When Na2PdCrF7 (space group Imma) is calculated with r2SCAN meta-GGA, the largest spin moment on one atom is 2.840 μB.
We ran DFT-LDA on LaBi2FeO6 (space group R3, No. 146) (remark: doubtful: it includes the strain energy of another functional's geometry) and found that its formation energy is -1.88 eV per atom.
We ran DFT-LDA on PtPdSi (space group F-43m, No. 216) (uniaxial strain ∥ [001]: +1.5%) and found that its volume is 14.8 Å³ per atom.
When zinc tin nitride (space group F-43m, No. 216) is calculated with DFT (PBEsol) (remark: doubtful: it includes the strain energy of another functional's geometry), the formation energy is 0.12 eV per atom.
When AuIn2Sn2Sb (space group R3m, No. 160) (+2.4% equibiaxial strain in (0001), other strain components zero) is calculated with DFT (PBEsol) (remark: doubtful), the energy relative to the unstrained cell is 9.782 meV/atom.
When LiBiTe2 (space group R3m, No. 160) is calculated with DFT (PBEsol), the electron effective mass is 0.32 electron masses.
When ZrWMo2N4 (space group P2/m, No. 10) is calculated with DFT-LDA, the density of states within about 0.2 eV of the Fermi level is 0.455 states/eV per atom.
In the lab, Rb2CaH4 (I4/mmm) shows a volume of 21.43 Å³/atom (diffraction). We ran PET-MAD-S 1.6 (machine-learned potential) on Rb2CaH4 (space group I4/mmm) and found that its volume is 21.2 Å³ per atom.
We ran DFT-LDA on Al2AsSb (space group R3m, No. 160) (remark: without LO-TO splitting) and found that its highest zone-center phonon is 364 cm⁻¹.
When WReSe4 (space group P-6m2, No. 187) (under 0.5 GPa) is calculated with PBE+D3(BJ), the lattice constant a is 3.267 Å, the density is 9.772 g/cm³, the mean distance to the nearest neighbour is 2.529 Å, the shortest distance from Re to its first shell of neighbours is 2.523 Å, the longest distance from Re to its first shell of neighbours is 2.523 Å and the change in volume is -1.020 %.
When molybdenum monosulfide (space group P63/mmc, No. 194) is calculated with DFT-LDA, the density of states within about 0.2 eV of the Fermi level is 0.925 states/eV per atom and the mean Fermi velocity is 4.406 10⁵ m/s.
When Sr2RuSnO6 (space group C2/m, No. 12) (-1% equibiaxial strain in (100)) is calculated with DFT (PBE), the longest distance from O to its first shell of neighbours is 2.095 Å and the strain normal to the (100) plane is 0.776 %.
When W4S5Te3 (space group P3m1, No. 156) (uniaxial strain ∥ [1-100]: +2%) is calculated with PBE+D3(BJ), the mean transverse strain is -0.390 %.
When Ni2GaAl (space group P4/mmm, No. 123) (+1% equibiaxial strain in (110)) is calculated with DFT (PBE), the strain normal to the (110) plane is -1.375 %.
When TaNbP2 (space group P3m1, No. 156) is calculated with r2SCAN meta-GGA, the density is 7.063 g/cm³, the mean distance to the nearest neighbour is 2.408 Å, the lattice constant a is 3.473 Å, the lattice constant c is 7.557 Å and the mean distance from the P site to its 4 nearest neighbours is 2.424 Å.
We ran DFT (PBE) on TaZrN2 (space group P3m1, No. 156) (under 6 GPa) and found that its density of states within about 0.2 eV of the Fermi level is 0.715 states/eV per atom and its mean Fermi velocity is 2.907 10⁵ m/s.
When Ti3CN2 (space group I4/mmm, No. 139) (using the Hf3CN2 cell parameters) is calculated with revPBE, the calculated band gap is 0.00 eV.
We ran PBE+U on Ca3Gd2Co17Ge8 (space group Amm2, No. 38) and found that its magnetic moment is 0.13 μB per atom.
We ran DFT (PBE) on MgSn5As4 (space group P-42m, No. 111) and found that its density is 4.988 g/cm³, its mean distance to the nearest neighbour is 2.874 Å, its lattice constant a is 6.634 Å, its lattice constant c is 6.940 Å and its mean distance from the Sn site to its 4 nearest neighbours is 2.941 Å.
We ran DFT (PBE) on In3Ga (space group Fm-3m, No. 225) and found that its volume is 26.3 Å³ per atom.
Measurements on FeP (orthorhombic MnP-type, Pnma) find a = 5.197, b = 3.099, c = 5.794 Å (300 K, Pnma setting, diffraction, on the paper's own axes). Measurements on unstrained FeP (orthorhombic, Pnma) find a density of 6.07 g/cm³. When murashkoite (iron monophosphide) (-1.5% equibiaxial strain in (001)) is calculated with DFT (PBE), the lattice constant a is 5.082 Å, the lattice constant b is 3.003 Å, the lattice constant c is 5.828 Å, the density is 6.484 g/cm³, the mean distance to the nearest neighbour is 2.218 Å and the shortest distance from P to its first shell of neighbours is 2.218 Å.
We ran CHGNet 0.3.0 (machine-learned potential) on VTa2NbO8 (space group Cmmm) (remark: without LO-TO splitting) and found that its highest zone-center phonon is 600 cm⁻¹.
When HfZr2Nb2N5 (space group R3m, No. 160) is calculated with PET-MAD-S 1.6 (machine-learned potential), the shear modulus (Hill average) is 114.7 GPa, the Young's modulus (Hill average) is 293.9 GPa, the elastic constant C11 is 364.7 GPa, the elastic constant C12 is 133.8 GPa, the elastic constant C13 is 169.2 GPa and the elastic constant C33 is 345.1 GPa.
We ran DFT (PBEsol) on Ga2PAs (space group P3m1) and found that its volume is 21.3 Å³ per atom.